## HfAsTe [Immm], (010) surface
r2SCAN+rVV10 results
work function: 4.92 eV

## RhCr₁₂Ba₁₇S₃₆(2-10) surface [P1]
r²SCAN results
surface energy: 0.56 J/m²

## cubic Ta₂CaO₆(100) surface
r2SCAN+rVV10 results
remark: the crystal distorts in a learned potential
semilocal electron affinity: 4.12 eV
semilocal ionisation energy: 7.13 eV

## HfW2N [P4/nmm]
r²SCAN results
density: 16.74 g/cm³
energy above competing phases: 70 meV/atom
cohesive energy: 7.66 eV/atom
states at Fermi level: 0.46 per eV per atom

## Zr₃CrSe₈ [R-3m]
r2SCAN+rVV10 results
computed band gap: 0.00 eV

## YMoO3 [Pnma], start: r²SCAN
G₀W₀@r2SCAN results
band gap by G0W0 from r2SCAN: 2.44 eV
least direct gap within one spin by G0W0 from r2SCAN: 2.44 eV
splitting of the conduction edge between the spins by G0W0 from r2SCAN: 0.00 eV
splitting of the valence edge between the spins by G0W0 from r2SCAN: 0.00 eV

## MgZn4Te5 [I-4m2], (001) surface
r2SCAN+rVV10 results
surface energy: 0.53 J/m²

## Ti₂Gd₂O₇ [Fd-3m]
HSE06 results
formation energy: -3.44 eV per atom
lab value: formation enthalpy = -3823 kJ/mol, or -3.602 eV/atom (high-temperature oxide melt solution calorimetry)

## SnNi₇P₂(114) surface [I4/mmm], slab: large
r²SCAN results
adsorption energy of C by r2SCAN: 2.15 eV
adsorption energy of O by r2SCAN: -0.16 eV
adsorption energy of C less that of O by r2SCAN: 2.31 eV

## SnZrTe(001) surface [P4/nmm]
r²SCAN results
adsorption energy of whole H2O in r2SCAN: -0.62 eV

## ZrCu₄Te₄ [P-43m]
r²SCAN results
formation energy: -0.37 eV per atom

## HgAg₂GeTe₃Se [Cm]
derived from HSE06, and from the study of doping limits (r2SCAN+rVV10, against HSE06's band edges) results
span between the two doping limits: 0.39 eV

## SrPt2 [Fd-3m], (100) surface, slab: large
r²SCAN results
adsorption energy of H by r2SCAN: -0.829 eV

## TaCuK₂Se₄ [Fddd]
r²SCAN results
electronic permittivity by r2SCAN: 4.53

## SrSbF₅ [Pbcm]
HSE06 results
computed band gap: 6.20 eV

## In₃Pu [Pm-3m]
r²SCAN results
volume: 25.1 Å³ per atom

## MgB9N [R-3m], P on N's site
r2SCAN, against HSE06's band edges results
defect's donor level, below the conduction-band bottom: 2.19 eV
defect's deepest level, from the nearer band edge: 0.18 eV
peak of the defect's emission: 1.67 eV
defect's classical barrier to capture: 1.36 eV

## CsCl-type RhHf
PBEsol results
shear modulus: 27 GPa
Young's modulus: 76 GPa

## monoclinic TaLaO₄
r²SCAN results
bulk modulus: 140 GPa

## Pd7TlGe2 [I4/mmm]
r²SCAN results
shear modulus: 45 GPa
Young's modulus: 123 GPa

## Al₂Nb₃C(221) surface [P4₁32]
r²SCAN results
surface energy: 2.43 J/m²

## Ni3Cu [I4/mmm], interstitial Cl
r²SCAN results
volume that one added Cl atom takes up: 21.9 Å³
change of the cell's net moment with one Cl atom added: -0.22 μB

## cubic Laves phase Al₂Dy
r²SCAN results
volume: 20.0 Å³ per atom

## V3GaC [Cmcm], dilute Mn solute
r²SCAN results
heat of solution of Mn: 0.42 eV
heat of solution of Mn at saturation: 0.71 eV
change of volume by one atom of Mn: 0.9 Å³